{"compound": "Bi2Cu2O5", "space_group": "Pna21", "method": "r2SCAN+rVV10", "volume per atom [A^3/atom]": 14.1}
{"compound": "TiGe", "space_group": "Pnma, #62", "system": "NSP calculation", "method": "DFT-r2SCAN", "volume per atom [A^3/atom]": 15.9}
{"compound": "NiGe2O5", "space_group": "P1, #1", "method": "r2SCAN+U", "volume per atom [A^3/atom]": 10.4}
{"compound": "cadmium germanium phosphide chalcopyrite", "method": "DFT-r2SCAN", "volume per atom [A^3/atom]": 22.4, "observed": "volume = 22.15 Å³/atom (diffraction)"}
{"compound": "HfNbCu2", "space_group": "Pm, #6", "method": "DFT-r2SCAN", "volume per atom [A^3/atom]": 15.7}
{"compound": "antimony trioxide", "space_group": "C2/c, #15", "method": "r2SCAN+U+rVV10", "volume per atom [A^3/atom]": 19.7, "observed": "Sb2O3 (Fd-3m): volume = 17.17 Å³/atom (diffraction)"}
{"compound": "Ag2ZnSiS4", "space_group": "Pc, #7", "method": "DFT-r2SCAN", "volume per atom [A^3/atom]": 20.8}
{"compound": "Y2AgCuO4", "space_group": "P2/c, #13", "method": "DFT-r2SCAN", "volume per atom [A^3/atom]": 15.1}
{"compound": "SrNi4Si", "space_group": "C2/m, #12", "method": "DFT-r2SCAN", "volume per atom [A^3/atom]": 14.9}
{"compound": "CuNiS4", "space_group": "P21/c, #14", "method": "DFT-r2SCAN", "volume per atom [A^3/atom]": 15.6}
{"compound": "YAuF6", "space_group": "C2/m", "method": "DFT-r2SCAN", "volume per atom [A^3/atom]": 16.2}
{"compound": "ScTi4P5", "space_group": "P63/mmc, #194", "method": "r2SCAN+rVV10", "volume per atom [A^3/atom]": 16.0}
{"compound": "Dy2MgS4", "space_group": "Pbam, #55", "method": "DFT-r2SCAN", "volume per atom [A^3/atom]": 21.3}
{"compound": "LiSr3OsO6", "space_group": "C2/c, #15", "method": "DFT-r2SCAN", "volume per atom [A^3/atom]": 14.7}
{"compound": "PtZrIrS5", "space_group": "Pm, #6", "method": "r2SCAN+rVV10", "volume per atom [A^3/atom]": 19.5}
{"compound": "Ag2OF", "space_group": "P2/m, #10", "method": "DFT-r2SCAN", "volume per atom [A^3/atom]": 14.2}